* ordered In$_{0.125}$Ga$_{0.875}$Se in P-42m, No. 111: AM05 computed bandgap 0.00 eV
* ReSTe in F-43m, No. 216: SCAN computed bandgap 0.23 eV
* ZnCa$_2$N$_2$ in I4/mmm, No. 139: HSE06 computed bandgap 1.62 eV; vs experiment: optical gap = 1.6 eV (roughly, an indirect gap, at 300 K, by diffuse reflectance, on a polycrystal)
* SnRbCsCl$_6$ in F-43m, No. 216: PBE0@PBE computed bandgap 4.67 eV
* CsCl-type TiRu(110) slab, 10.9 Å film: r2SCAN+rVV10 computed bandgap 0.00 eV; vs experiment: bulk TiRu (B2, Pm-3m): band gap = 0 eV (a metal, no gap)
* half-Heusler SnPdZr: PW91 computed bandgap 0.47 eV
* Mo3TlTe3 in P63/m: rSCAN computed bandgap 0.00 eV
* alumotantite (TaAlO$_4$), (010) surface plane, 16.9 Å film: HSE06@PBE computed bandgap 5.23 eV